First-principles data

We ran HSE06+D3(BJ) on VS2 (P63mc) (remark: not the ground state; doubtful; without LO-TO splitting) and found that its highest zone-center phonon frequency is 505 cm-1. Experimentally, VS2 (P-3m1) has a highest zone-centre phonon of 390 cm⁻¹ (powder, 5 K, far-infrared absorption in a CsI pellet).
When Lu2Pd2PBiO2 (P4mm, No. 99) is calculated with DFT (r2SCAN) (remark: without LO-TO splitting), the highest zone-center phonon frequency is 545 cm-1.
When ScCo3B2 (P6/mmm, No. 191) (under uniaxial strain of +1% in the [11-20] direction) is calculated with DFT-PBEsol (remark: without LO-TO splitting), the highest zone-center phonon frequency is 686 cm-1.
We ran DFT-PBEsol on LaYV2O8 (I-4, No. 82) ((100) biaxial strain, ε_∥ = -3%, ε_⊥ = 0) (remark: without LO-TO splitting) and found that its highest zone-center phonon frequency is 866 cm-1.
When AlB3N4 (P-43m, No. 215) is calculated with PET-OMAD-S (machine-learned potential) (remark: without LO-TO splitting), the highest zone-center phonon frequency is 1035 cm-1.
We ran DFT (r2SCAN) on TlInMo2O8 (P-3m1, No. 164) (remark: without LO-TO splitting) and found that its highest zone-center phonon frequency is 981 cm-1.
When SrMgAg5 (I-4m2, No. 119) (uniaxial [001] strain of +1.5%, laterally clamped) is calculated with PET-OMAD-S (machine-learned potential) (remark: without LO-TO splitting), the highest zone-center phonon frequency is 259 cm-1.
We ran DFT-PBEsol on EuGe2-type barium disilicide (sheared by +1.8% between the [0001] and [1-100] axes) (remark: without LO-TO splitting) and found that its highest zone-center phonon frequency is 419 cm-1. Experiment gives BaSi2 (orthorhombic, Pnma) a highest zone-centre phonon of 486 cm⁻¹ (film, Raman microscopy).
When CdZn2S2Se (C222) (+1% biaxial strain in the (001) plane) is calculated with DFT (r2SCAN) (remark: without LO-TO splitting), the highest zone-center phonon frequency is 312 cm-1.
We ran GFN1-xTB (tight binding) on Sn3Si7 (I-4m2) (-1% biaxial strain in the (001) plane) (remark: without LO-TO splitting) and found that its highest zone-center phonon frequency is 443 cm-1.
We ran hybrid DFT (HSE06) on Ta2Zr3 (Fmmm, No. 69) (in the Ta2Nb3 lattice) (remark: without LO-TO splitting) and found that its highest zone-center phonon frequency is 182 cm-1.
When Mn2CoGa (P4mm, No. 99) (in the Mn2CoAl lattice) is calculated with DFT-PBEsol (remark: doubtful; without LO-TO splitting), the highest zone-center phonon frequency is 281 cm-1.